Computed values

monoclinic gallium sesquioxide
functional: r2SCAN
lattice parameter a: 12.28 angstrom
length of lattice vector b: 3.048 angstrom
c: 5.828 angstrom
volumetric mass density: 5.876 g/cc
mean NN distance: 1.868 angstrom
interaxial angle β in the conventional cell: 103.8 °
expt.: a = 12.2 Å (beta (monoclinic), 300 K, on the paper's own axes), density = 5.88 g/cm³ (β, X-ray density)

tetragonal ordered Hg0.5Zn0.5Te in No. 115, (001) in-plane biaxial strain of +3%, no out-of-plane cell relaxation
functional: evGW@r²SCAN
calculated smallest direct gap: 0.726 eV

TlSe-type In0.5Ga0.5Se
functional: LDA
calculated band gap Eg: 0.00 eV

orthorhombic HfW2NbSi4 in No. 25
functional: PET-OMat-S (machine-learned potential)
V/N: 16.0 Å3/atom

Zn2Hg2SSe3 in P3m1
functional: HSE06
V/N: 25.4 Å3/atom

tetragonal PtNi2Al3 in No. 123
functional: PBEsol
heat of formation: -0.76 eV/atom

A15 Nb3Ga
functional: rSCAN
V/N: 17.1 Å3/atom
expt.: volume = 17.21 Å³/atom (diffraction)

orthorhombic HOF in No. 19, under 3 GPa pressure
functional: HSE06+D3
V/N: 8.5 Å3/atom

MgTiF6 in Fm-3m
functional: LDA
remark: doubtful
average electron effective mass: 5.42 m_e

Ta2VGeSi5 in C2
functional: PET-OMat-S (machine-learned potential)
bulk modulus B: 173 GPa

monoclinic Hf2Zr2GeSi in No. 5
functional: SG4
V/N: 18.9 Å3/atom

trigonal Rb2NaAlF6 in No. 164
functional: r2SCAN
average electron effective mass: 0.59 m_e

tetragonal Ta2RhCu in No. 123
functional: PBEsol
ρ(300 K): 28.6 μΩ·cm

orthorhombic NaCd2InSe2S2 in No. 42
functional: r2SCAN
lattice parameter a: 8.673 angstrom
length of lattice vector b: 8.857 angstrom
c: 11.54 angstrom
volumetric mass density: 4.381 g/cc
mean NN distance: 2.557 angstrom

trigonal GaBNP in No. 156, biaxially strained by -4.5% in the (10-10) plane
functional: HSE06
calculated smallest direct gap: 1.357 eV

trigonal BaSrAl3GaO8 in No. 143
functional: rMS-RPBEl
V/N: 14.4 Å3/atom